Computed values

Crystal, Space group, Method, Result, expt.
1T-zirconium disulphide, -, hybrid DFT (HSE06), highest zone-center phonon frequency with LO-TO splitting 357 cm⁻¹, -
indium monoantimonide, -, DFT (r2SCAN), bulk modulus B0 44 GPa, bulk modulus = 47.4 GPa (zincblende)
orthorhombic platinum monosilicide, -, optB86b-vdW, formation enthalpy -0.65 eV/atom, formation enthalpy = -120 kJ/mol (298.15 K)
Ag3VO4, C2/c, HSE06+D3, cell volume per atom 14.3 A^3/atom, "volume = 14.55 Å³/atom (153 K, diffraction)"
orthorhombic copper metagermanate, -, DFT (r2SCAN), spin moment at the Cu site 0.69 μB, -
thortveitite-type dimanganese diphosphate, -, DFT-PBE, cell length a 6.721 angstrom; cell parameter along the b axis 8.633 angstrom; length of lattice vector c 4.603 angstrom; beta 103.28 deg, "a = 6.62, b = 8.578, c = 4.538 Å (powder, 296 K, X-ray diffraction, on the paper's own axes)"
BiPS4, Ibca, DFT (r2SCAN), cell volume per atom 24.8 A^3/atom, volume = 24.13 Å³/atom (diffraction)
CsCl-type ruthenium monoaluminide, -, PBE0, net spin moment 0.10 Bohr magnetons per atom, -